Calculations on SrUON2 [#62] with DFT-r2SCAN yield a magnetic moment of 0.00 μB per atom.
With DFT-r2SCAN, we obtain for YFeAl [#166] a computed band gap of 0.00 eV.
Calculations on MnSe [P63mc] with r2SCAN+rVV10 yield a density of 4.52 g/cm³ and a cohesive energy of 3.99 eV/atom. Measurements on MnSe (Fm-3m) find a density of 5.55 g/cm³ (288 K). Measurements on MnSe (α, Fm-3m) find a cohesive energy of 697.5 kJ/mol (298 K, mass spectrometry).
With DFT-PBE, we obtain for NaGd2F7 [#5] a computed band gap of 4.34 eV.
With r2SCAN+rVV10, we obtain for LaNi2Sb2 [#129] a volume of 20.0 Å³ per atom.
With r2SCAN+rVV10, we obtain for (ClO2)OsF6 [#59] a computed band gap of 0.52 eV.
Calculations on ScAu8 [#139] with DFT-r2SCAN yield a bulk modulus of 142 GPa.
Calculations on BaTe2 [#140] with DD-r2SCANH with spin-orbit coupling yield a computed band gap of 1.32 eV.
With DFT-r2SCAN, we obtain for MgCN2 [#58] a formation energy of -0.70 eV per atom. As measured, MgCN2 (R-3m) has a formation enthalpy of -60.3 kcal/mol (298 K).
Calculations on SmSn4Sb3Te2 [#166] with DFT-r2SCAN (remark: 4f levels left out) yield a computed band gap of 0.00 eV.
With r2SCAN+D4, we obtain for GaGeI3Br2 [P-1] a formation energy of -0.57 eV per atom.
Calculations on NaAuF4 [I4/mcm] with DFT-r2SCAN yield a formation energy of -1.92 eV per atom.
With r2SCAN+rVV10, we obtain for Rb2AsTe3 [#12] a magnetic moment of 0.00 μB per atom.
Calculations on Cs2LiVO4 [#36] with r2SCAN+rVV10 yield a computed band gap of 4.41 eV. As measured, Cs2LiVO4 (Cmc21) has an optical gap of 3.7 eV (at an unstated temperature, by diffuse reflectance, on a polycrystalline sample).
With DFT-HSE06, we obtain for NbO2F [Amm2] a computed least direct gap of 4.49 eV. Experiment gives NbO2F (alloy, Pm-3m) a band gap of 3.29 eV (UV-vis diffuse reflectance).
Calculations on MoBr2Cl4 [#12] with HSEsol yield a computed band gap of 1.41 eV.
With DFT-r2SCAN, we obtain for FrCsSe2 [P-62m] a formation energy of -1.11 eV per atom.
With DFT-PBE, we obtain for HfMo [#129] a density of 12.17 g/cm³, a cohesive energy of 6.38 eV/atom and a states at Fermi level of 1.23 per eV per atom.
With DFT-PBE, we obtain for AgGaSeS [#14] a density of 5.12 g/cm³, an energy above competing phases of 46 meV/atom and a cohesive energy of 3.15 eV/atom.
Calculations on Rh3P [#62] with DFT-r2SCAN yield a density of 10.47 g/cm³, an energy above competing phases of 142 meV/atom, a cohesive energy of 5.42 eV/atom and a states at Fermi level of 0.91 per eV per atom.
With DFT-PBE, we obtain for TiFeRu2 [#225] a largest atomic moment of 3.01 μB, a magnetisation of 0.83 T, a size of the spin polarisation at Fermi level of 68 % and a lead of parallel spins over the best other order of 56 meV per magnetic atom.
With DFT-r2SCAN, we obtain for W3CrB2 [#42] (no spin) a density of 14.91 g/cm³, a cohesive energy of 6.85 eV/atom and a states at Fermi level of 0.64 per eV per atom.
With DFT-HSE06, we obtain for Sr2LuTaO6 [C2/m] a computed band gap of 5.43 eV.
With DFT-r2SCAN, we obtain for LiClO4 [#82] a magnetic moment of 0.00 μB per atom.